1. orthorhombic V5Tl (Cmmm): PET-MAD-S 1.6 (machine-learned potential) ΔE_f 0.2 eV/atom
2. Ge2ZnS2Te (P-3m1): r2SCAN electronic density of states near the Fermi level (within about 0.2 eV) 0.029 states/eV per atom
3. tetragonal Sc4IrCu3 (P4/mmm): AM05 electronic density of states near the Fermi level (within about 0.2 eV) 0.749 states/eV per atom
4. tetragonal K2AgBr7 (I4/mmm): MS1 conduction-band effective mass 0.33 m0
5. tetragonal neodymium copper oxide (Nd2CuO4) (I4/mmm), P = 1.5 GPa: PBEsol total magnetic moment per atom 0.8 μB/atom
6. rhombohedral CaLa2TiO6 (R-3), using the CaLa2ZrO6 cell parameters: DD-r2SCANH calculated minimum direct band gap 5.442 eV, median optical transition energy 9.748 eV
7. trigonal ordered Al0.5In0.5SiTe3 (P312): mBJ conduction-band effective mass 0.33 m0
8. tetragonal calcium silicon nitride (CaSiN2) (I-42d): SCAN+rVV10 harmonic mean of the directional hole effective masses 1.303 m0
9. chalcopyrite zinc tin diarsenide, uniaxial [110] strain of +1.6%: PET-OMAD-S (machine-learned potential) mean atomic volume 25 Å³ per atom; vs experiment: unstrained ZnSnAs2 (I-42d): volume 25.04 Å³/atom (diffraction)
10. cubic IrRuZnGa (F-43m): PBEsol electronic density of states near the Fermi level (within about 0.2 eV) 0.933 states/eV per atom, ⟨v_F⟩ 4.344 10⁵ m/s
11. tetragonal carbon dioxide (CO2) (P4_2/mnm), P = 4 GPa: DSH (remark: doubtful: the result may have an error that comes from the set-up or the analysis) E_onset (α = 10 μm⁻¹) 13.07 eV, spectral reflectance at 589 nm 3.818 %, refractive index at 589 nm 1.486, refractive index at 193 nm 1.547; vs experiment: CO2 (cubic) at ambient pressure: refractive index 1.4 (at 589 nm, solid CO2)
12. orthorhombic Au2FeGeSe4 (Pmn2_1): PBEsol (remark: not the ground state) total magnetic moment per atom 0.4 μB/atom